1T-TiSSe was studied in rev-vdW-DF2, where its compression modulus equals 38 GPa.
Within DFT-LDA, Al3PAsSb (space group P3m1) is found to have a compression modulus of 70 GPa.
ZrTaNb2N4 (space group Pmm2) was studied in SevenNet-l3i5 (machine-learned potential), where its heat of formation equals -1.25 eV/atom.
Mo2Ru5Co (space group Amm2) (+2% biaxial strain in the (010) plane, other dimensions held) was studied in GGA-PBE, where its average nearest-neighbor distance equals 2.688 Å, its shortest center-to-vertex distance in the Ru coordination polyhedron equals 2.655 Å and its longest center-to-vertex distance in the Ru coordination polyhedron equals 2.834 Å.
Y3In2GaN6 (space group P4mm) was studied in BLYP, where its effective mass of electrons equals 0.10 m_0.
CeOS (space group F-43m) was studied in GGA-PBEsol, where its hole effective mass (harmonic mean over directions) equals 1.178 m_0.
Within GGA-PBEsol, PdNiAg2 (space group Pmmm) (under biaxial strain of +1.6% in the (010) plane, other dimensions fixed) is found to have a calculated energy band gap of 0.00 eV.
RhIrO4 (space group Cmmm) (at p = 16 GPa) was studied in GGA-PBEsol (remark: without LO-TO splitting), where its highest phonon wavenumber at q = 0 (without LO–TO splitting) equals 825 cm^-1.
HfTiN2 (space group P-6m2) was studied in GGA-PBE, where its heat of formation equals -1.64 eV/atom.
Within GGA-PBE, InAlAsP (space group Pmm2) (remark: without LO-TO splitting) is found to have a highest phonon wavenumber at q = 0 (without LO–TO splitting) of 383 cm^-1.
Within GLLB-SC, Sc2Ge2Te5 (space group P-3m1) (ε_biax = +1% in the (11-20) plane) is found to have a calculated energy band gap of 1.29 eV.
lead sulfide (space group Fm-3m) (lattice fixed to that of PbSe) was studied in PET-OMAD-S (machine-learned potential), where its longitudinal sound velocity v_l (polycrystalline) equals 3.075 km/s, its polycrystalline shear wave velocity equals 1.759 km/s and its Debye characteristic temperature from elastic data equals 190.7 K. Experimentally, unstrained PbS (Fm-3m) has a longitudinal speed of sound of 3.649 km/s (295 K, Voigt-Reuss-Hill average of measured elastic constants) and a Debye temperature of 227 K (200 K, calorimetric). Experimentally, unstrained PbS (cubic, Fm-3m) has a transverse speed of sound of 1840 m/s, or 1.84 km/s (298 K).
NaLiCoF4 (space group P4122) was studied in PBE+U, where its cell length a equals 6.258 Å and its unit-cell parameter c equals 8.995 Å.
Within rigid-ion Morse (force field), Al4SnO8 (space group C2/m) is found to have a compression modulus of 187 GPa.
Within SevenNet-l3i5 (machine-learned potential), InAl2Sb3 (space group P3m1) is found to have a compression modulus of 42 GPa.
Cu2GaAlO4 (space group P-3m1) (ε_biax = +1.2% in the (10-10) plane) was studied in GGA-PBEsol (remark: without LO-TO splitting), where its highest phonon wavenumber at q = 0 (without LO–TO splitting) equals 753 cm^-1.
gamma-indium monoselenide (uniaxial strain ∥ [11-20]: +2%) was studied in PBE+D3(BJ), where its E_strained − E_unstrained equals 1.827 meV/atom and its stress along the uniaxial loading direction (positive for tension) equals 0.997 GPa.
Within SevenNet-l3i5 (machine-learned potential), Rh3Cu3Al2 (space group R-3m) is found to have a heat of formation of -0.32 eV/atom.
HgZnS2 (space group Cm) (+3% uniaxial strain along [010], other dimensions held) was studied in r2SCAN meta-GGA, where its effective mass of electrons equals 0.11 m_0.
Within GGA-PBEsol, Al6P5As (space group P3m1) (at p = 3 GPa) is found to have a volume change of -3.275 %.
An isolated sheet of VSnSe4 (uniaxial ΔL/L_0 = +1% along the in-plane direction orthogonal to a shortest lattice vector) was studied in GGA-PBEsol, where its electron work function equals 5.45 eV.
Within GGA-PBE, CuPt-ordered InGaP2 (space group R3m) (+2% biaxial strain in the (0001) plane, other dimensions held) is found to have an E_strained − E_unstrained of 8.651 meV/atom and a half-trace of the in-plane stress tensor (compression negative) of 2.897 GPa.
Mg4Se3Te (space group Cm) was studied in PET-MAD-S 1.6 (machine-learned potential), where its mean atomic volume equals 28.1 Å³/atom.
hcp cadmium (space group P6_3/mmc) (ε_biax = +1% in the (0001) plane) was studied in GGA-PBE (remark: doubtful), where its unit-cell parameter c equals 5.625 Å, its longest center-to-vertex distance in the Cd coordination polyhedron equals 3.323 Å and its strain component in the direction normal to (0001) equals -1.187 %. Experiment gives unstrained Cd (P63/mmc) a = 2.979, c = 5.617 Å (293 K).
CaZrNi6B (space group P4mm) was studied in GGA-PBEsol, where its mean atomic volume equals 12.4 Å³/atom.
Within PET-OMAD-S+D3(BJ) (machine-learned potential), Hg6S5Se (space group P-4m2) is found to have a heat of formation of -0.21 eV/atom.
sodium thiophosphate (space group P-42_1c) (at p = 3 GPa) was studied in PET-OMat-S+D3(BJ) (machine-learned potential), where its mean atomic volume equals 18.6 Å³/atom.
Within DFT-LDA, rock-salt CdS (space group Fm-3m) (started as Pmmn) (remark: doubtful: it includes the strain energy of another functional's geometry) is found to have an E − E_ZB of 55.02 meV/atom.
Within DFT-LDA, RhCo3 (space group P21/m) is found to have a mean atomic volume of 10.9 Å³/atom.
1T-HfS2 (space group P-3m1) (+1.6% biaxial strain in the (0001) plane) was studied in HSE06@PBE, where its calculated minimum direct band gap equals 2.828 eV.
VZr2CN2 (space group Immm) was studied in GGA-PBE, where its mean atomic volume equals 11.4 Å³/atom.
Within GGA-PBEsol, TaIrNi (space group Pnma) is found to have a compression modulus of 270 GPa.